First-principles data

compound & symmetry & system & theory & remark & highest-frequency Γ mode without LO–TO splitting [cm⁻¹] & measured \\
\hline
hexagonal diamond elemental silicon & P63/mmc, hexagonal & sheared by +1.5% between the [1-100] and [0001] axes & DFT (LDA) & without LO-TO splitting & 507 & unstrained Si (4-layer polytype, P63/mmc): highest zone-centre phonon 516 cm⁻¹ (powder, Raman at room temperature) \\
Sr2CrNbO6 & C2/m & at 6 GPa & HSE12 & not the ground state; without LO-TO splitting & 905 & - \\
InAl3P2Sb2 & R3m & - & PBEsol+D3(BJ)+SOC & without LO-TO splitting & 435 & - \\
CoPt2Ni & P2/m, monoclinic & under biaxial strain of +1.2% in the (001) plane & EAM (force field) & without LO-TO splitting & 246 & - \\
Cs2Na2OAt2 & I4/mmm, tetragonal & - & DFT-PBEsol & without LO-TO splitting & 290 & - \\
ordered Nb0.4Ta0.6 & C2/m, monoclinic & - & DFT-r2SCAN & without LO-TO splitting & 179 & - \\
CoGe2N2S2 & C2/m & at 2 GPa & rVV10 & without LO-TO splitting & 663 & - \\
V3PtN & Pm-3m & - & DFT-r2SCAN & without LO-TO splitting & 708 & - \\
MoPt3 & Pmmn & - & DFT-r2SCAN & without LO-TO splitting & 195 & - \\
Heusler-type trimanganese silicide & - & under uniaxial strain of -3.6% in the [001] direction & DFT-PBEsol & doubtful; without LO-TO splitting & 376 & - \\
CaClI & C2/m, monoclinic & at 2 GPa & PBEsol+D3 & without LO-TO splitting & 262 & - \\
HfNbCSb & P63mc, hexagonal & - & DFT-HSE06 & without LO-TO splitting & 598 & - \\